Crystal, Symmetry, Case, Functional, Remark, Static dielectric constant, experimental value
dilead trioxide, P2_1/c, uniaxial strain ∥ [100]: +2%, PBEsol, doubtful, 31.4, "unstrained Pb2O3 (P21/c): static permittivity 15 (powder, 300 K, dielectric measurement)"
Rb2CaSnO4, P2/m, -, r2SCAN, -, 12.0, -
SrMg2H6, P4/mmm, at 8 GPa, r2SCAN, -, 12.2, -
ZnCd3S4, P-43m, -, PBEsol, doubtful, 9.7, -
Sr2P2O7, C2/m, -, PBEsol, -, 8.2, "Sr2P2O7 (α, Pnma): static permittivity 7.1 (ceramic, microwave frequency)"
AcSeCl, F-43m, -, r2SCAN, -, 12.1, -
thallous iodide, Fm-3m, lattice fixed to that of TlAt, SOGGA, -, 19.6, unstrained TlI (Cmcm): static permittivity 20.4
LiZnNO4, I-4, -, PBEsol, -, 7.1, -
YSc3S8, P1, -, r2SCAN, -, 13.4, -
Be4Si3CN8, C2, uniaxial strain ∥ [001]: -3.6%, r2SCAN, -, 8.4, -
MgCdSeTe, I2_12_12_1, -, PBEsol, doubtful, 9.3, -
Be2Si2P3As, C2, -, PBEsol, doubtful, 11.1, -
FrLiMgTeSe, C222_1, -, PBEsol, -, 9.3, -
MgSe, P42/mnm, -, r2SCAN+D3(BJ), doubtful: the cell's symmetry or starting geometry may have kept it from a lower structure, 6.4, -
GaVO4, Cmcm, -, PBEsol+U, -, 11.0, -
SrPdH6, R-3m, -1.5% uniaxial strain along [0001], PBEsol, -, 14.0, -
Ba2SrSO6, Fm-3m, at 4.5 GPa, r2SCAN, -, 13.8, -
3R-YCuO2, -, +1% isotropic strain within the (11-20) plane, r2SCAN, -, 10.6, -
Y2HfTiN2O4, C2, -, PBEsol, -, 43.3, -
Fr2AsCl5, I4mm, +0.75% isotropic strain within the (001) plane, r2SCAN, -, 6.8, -
KInH2, Cmcm, -, PBEsol, doubtful, 10.1, -
PtSiS, Pca2_1, under an applied pressure of 5 GPa, PBEsol, -, 18.9, -
BaSrLa4Zn2O10, I422, -, PBEsol, -, 55.8, -
pyrite-type cadmium peroxide, -, -, r2SCAN, -, 9.2, -